First-principles data

InSbSe in Pnma, atoms: as cut | G0W0 from r2SCAN | calculated band gap by G0W0 1.20 eV
PdSc7W12O48 in P1 | r²SCAN | density 4.56 g/cm³ | energy above competing phases 21 meV/atom | cohesive energy 6.53 eV/atom
Ge₂HoRh₂ in I4/mmm | r²SCAN | bulk modulus 149 GPa
B₃Cr₅ in I4/mcm | r²SCAN | density 6.73 g/cm³ | energy above competing phases 39 meV/atom | cohesive energy 4.78 eV/atom | states at Fermi level 0.70 per eV per atom
AlIn₂N₃ in Cmc2₁ | HSE06 | calculated least direct gap 2.10 eV | density 6.12 g/cm³ | energy above competing phases 63 meV/atom
BaPt5As in P4/mmm | r²SCAN | shear modulus 27 GPa | Young's modulus 75 GPa
CoCdIn2 in P42/mnm, (001) surface, no spin | RPBE | surface energy 0.74 J/m²
MgO₂V in R3̄m, neutral point defect v_O, oxygen-rich environment | r2SCAN+U | defect formation energy 6.39 eV
C₃Sc₄ in I4̄3d | evGW0 from r2SCAN | least direct gap by evGW0 0.97 eV
orthoferrite FeO₃Tb | HSE06 (remark: 4f moments left out) | largest atomic moment 3.98 μB | magnetisation 0.00 T | lead of parallel spins over the best other order -192 meV per magnetic atom [experiment: ordered moment 8.6 μB (for Tb, 1.5 K), saturation magnetisation 0.0137 T (orthorhombically distorted perovskite)]
C₂MoTi₂ in C2/m | r²SCAN | energy of formation -0.66 eV per atom
TiNbB4 in P6/mmm | r2SCAN+rVV10 | volume 8.8 Å³ per atom
MgNiGeO4 in Imma | r2SCAN+U | calculated band gap 3.09 eV
Se₄Sn₃(0001) surface in R3̄m | the study of adsorption in HSE06 (starting from r2SCAN+rVV10's structures) | adsorption energy of CO by HSE06 0.01 eV
Zr2Ta2C3 in R-3m | r²SCAN | density 10.28 g/cm³ | energy above competing phases 6 meV/atom | cohesive energy 8.03 eV/atom | states at Fermi level 0.23 per eV per atom
cristobalite-type BO₄P(112) surface in I4̄ | r²SCAN | surface energy 0.92 J/m²
delta-Al₃FeSi₂ in Pbcn | GGA-PBEsol | shear modulus 85 GPa | Young's modulus 209 GPa
AgP₂Se₆V in P1 | r2SCAN+rVV10 | largest atomic moment 1.84 μB | magnetisation 0.10 T [experiment: AgP2Se6V (C2): saturation moment per atom 0.15 μB (isothermal magnetization)]
Al₄HfTi₂ in I4/mmm | r²SCAN | calculated band gap 0.00 eV
Ag₄Ba₄Ge₂Te₉ in Pbam | HSE06 | calculated least direct gap 1.17 eV | calculated band gap with spin-orbit coupling 0.77 eV
CsCl-type PdSc, neutral point defect V_Pd, palladium-rich environment | r²SCAN | defect formation energy 2.09 eV
AlCu(110) surface in Pm3̄m | r²SCAN | surface energy 0.83 J/m²
SrSn2P2 in R-3m | r2SCAN+rVV10 | shear modulus 38 GPa | Young's modulus 91 GPa
Na2Ag5Zn5 in Pmmm | r²SCAN | bulk modulus 66 GPa